DFT results

* α-LiAlO2 (space group R-3m, no. 166), uniaxially strained by -1% along [0001]: GGA-PBE ε(0) 12
* Al1 Ga2 N3 (space group Imm2, no. 44), +1% (001) biaxial strain: GGA-PBEsol ε(0) 10
* Li1 S2 Sc1 (space group R-3m, no. 166), -2% (0001) biaxial strain: GGA-PBEsol ε(0) 19
* LiCaN (space group Pnma), -2% biaxial strain in the (001) plane: GGA-PBEsol ε(0) 13
* delafossite ScCuO2 (space group R-3m, no. 166), +2.25% [11-20]/[1-100] shear strain: GGA-PBEsol ε(0) 14
* ordered Hf0.5Zr0.5GeO4 (space group P-4m2, no. 115), at the lattice parameters of HfZrTi2O8: GGA-PBEsol ε(0) 15
* ordered Mg0.5Zn0.5Se (space group P3m1, no. 156): GGA-PBEsol ε(0) 9
* Ca1 Cl2 (space group Fm-3m, no. 225), at the lattice parameters of SrCl2: GGA-PBE ε(0) 28 [observed: unstrained Ca1 Cl2 (deformed rutile, Pnnm): static permittivity = 10.5]
* GaAlP2 (space group Pmc21), +2.4% uniaxial strain along [001], other dimensions held: GGA-PBEsol ε(0) 12
* ordered Na0.5Li0.5NbO3 (space group R3, no. 146): GGA-PBEsol ε(0) 40
* ordered Mg0.5Zn0.5O (space group R3m, no. 160), +2.4% (0001) biaxial strain, out-of-plane dimension fixed: r2SCAN+D3(BJ)-ATM ε(0) 8
* C1 Hf1 (space group P63mc, no. 186), -0.5% (0001) biaxial strain: GGA-PBE (remark: doubtful) ε(0) 21
* ordered AlAs0.75P0.25 (space group P-43m, no. 215): GGA-PBE ε(0) 11
* Cl6 Cs2 In1 Na1 (space group Fm-3m, no. 225), -1.6% (001) biaxial strain: GGA-PBEsol ε(0) 8
* Al3 As1 P2 (space group P3m1, no. 156), at the lattice parameters of Ga3P2As: GGA-PBEsol ε(0) 11
* body-centered tetragonal ZnO: GGA-PBE (remark: doubtful) ε(0) 11 [observed: ZnO (P63mc): static permittivity = 9 (300 K, bulk)]
* ZrO2 (space group Pca21), +3% biaxial strain in the (100) plane, other dimensions held: GGA-PBE ε(0) 40 [observed: unstrained ZrO2 (phase not stated): static permittivity = 25 (approximate value)]
* cinnabar-type HgSe (space group P3121, no. 152), +1.5% (10-10) biaxial strain: GGA-PBEsol (remark: doubtful) ε(0) 30 [observed: unstrained HgSe (phase not stated): static permittivity = 25.6 (298 K, at 10 kHz to 1 MHz)]
* h-ScN (space group P63/mmc): GGA-PBE (remark: doubtful) ε(0) 35 [observed: ScN (Fm-3m): static permittivity = 29.5 (film, spectroscopic ellipsometry)]
* NaHF2 (space group R-3m): r²SCAN ε(0) 5
* ordered Ge0.5Si0.5O2 (space group P2, no. 3), uniaxially strained by -1% along [001]: r²SCAN ε(0) 5
* Ag2 K1 P1 S4 (space group I-42m, no. 121): GGA-PBEsol ε(0) 10
* In1 N3 Y2 (space group P-3m1, no. 164), under 15 GPa pressure: PBE+D3(BJ)-ATM ε(0) 33
* B3PAsSb (space group Cm): GGA-PBEsol (remark: doubtful) ε(0) 11